Computed values

At the rSCAN level, Cu₅Ag₂Mn₃ in P4/mmm (same cell size and shape as Mn₃Ag₂Zn₅) shows a net magnetic moment of 1.17 μB/atom.
According to PBEsol, ordered Ti₀.₅Hf₀.₅O₂ in Pnc2 has a density of 7.222 g/cm³, a mean distance to the nearest neighbour of 1.910 Å, a lattice constant a of 5.009 Å, a lattice constant b of 4.742 Å, a lattice constant c of 5.621 Å and a mean distance from the Ti site to its 6 nearest neighbours of 1.993 Å. As measured, Ti0.5Hf0.5O2 (Pbcn) has a density of 7.21 g/cm³.
At the LDA level, manganese(II) oxide (MnO) in P4₂/mmc (remark: not the ground state) shows a lowest optical phonon at the zone centre (negative if imaginary) of 196.6 cm⁻¹.
At the PBE level, SiGe in Pm shows a density of 3.786 g/cm³, a mean distance to the nearest neighbour of 2.406 Å, a lattice constant a of 6.867 Å, a lattice constant b of 3.972 Å, a lattice constant c of 6.867 Å and a β of the conventional cell of 109.4 °.
At the PET-MAD-S 1.6 (machine-learned potential) level, W2N in I41/amd shows a volume of 12.1 Å³/atom.
At the PBE level, BaCaV2O6 in P4/mmm shows a volume of 11.7 Å³/atom.
According to SevenNet-l3i5 (machine-learned potential), HgCaMg₂Se₄ in R3m has a formation energy of -1.07 eV/atom.
According to PBEsol, MnFe2 in Cmme (+2.4% biaxial strain in the (100) plane) has a longest distance from Fe to its first shell of neighbours of 2.449 Å and a strain normal to the (100) plane of -2.505 %.
According to LDA, nickel diarsenide (NiAs₂) in Fm-3m (+1.5% uniaxial deformation along [110], cell otherwise fixed) has a density of states within about 0.2 eV of the Fermi level of 0.311 states/eV per atom and a mean Fermi velocity of 5.515 10⁵ m/s.
At the r2SCANh level, ZrTiO4 in P21 shows a theoretical band gap of 3.79 eV. Measurements on ZrTiO4 (alloy, Pbcn) find a band gap of 3.65 eV (diffuse reflectance at room temperature).
At the PBE level, ordered CdSnSTe₀.₅Se₀.₅ in Pmm2 shows a formation energy of -0.37 eV/atom.
At the GFN1-xTB (tight binding) level, dhcp copper shows a lowest optical phonon at the zone centre (negative if imaginary) of 47.29 cm⁻¹.